Experimentally, Ba0.5Sr0.5TiO3 (alloy, Pm-3m) has an optical gap of 3.05 eV (film, spin-coated at 5500 rpm on Si(100), annealed 850 C, reflectance Tauc plot). When BST 50/50 [#38] is calculated with r²SCANh, the theoretical electronic band gap is 3.15 eV.
We ran PBE+D3 on SnMgO2 [#99] (under an applied pressure of 4 GPa) and found that its theoretical electronic band gap is 0.94 eV.
When ordered Ta0.5Nb0.5N [#123] is calculated with HSE06, the theoretical electronic band gap is 0.00 eV.
When LiZnB2 [P-6m2] is calculated with GGA-PBE, the theoretical electronic band gap is 0.00 eV.
When SnHf3O8 [#38] ((001) biaxial strain, ε = +3.6%) is calculated with HSE06@PBE, the theoretical electronic band gap is 3.94 eV.
Experimentally, unstrained Cs2PtCl6 (Fm-3m) has an optical gap of 2.16 eV (powder). When Cs2PtCl6 [Fm-3m] (+1.5% uniaxial strain along [001]) is calculated with HSEsol, the theoretical electronic band gap is 3.41 eV.
We ran PW91 on Si2CO6 [#21] and found that its theoretical electronic band gap is 6.00 eV.
When Si6C5Ge [P3m1] is calculated with AM05, the theoretical electronic band gap is 0.00 eV.
When MoPAs [#8] (uniaxial strain ∥ [100]: +2.4%) is calculated with rSCAN, the theoretical electronic band gap is 0.00 eV.
When GdCo5 [P6/mmm] (-4.5% uniaxial strain along [0001], other dimensions held) is calculated with LAK, the theoretical electronic band gap is 0.00 eV.
In the lab, CuScSrS3 (Cmcm) shows a band gap of 2.24 eV (powder, diffuse reflectance). We ran HSEsol on CuScSrS3 [#63] and found that its theoretical electronic band gap is 1.86 eV.
We ran r²SCAN on CsRbCl2 [P4/mmm] (+1% biaxial strain in the (001) plane) and found that its theoretical electronic band gap is 5.42 eV.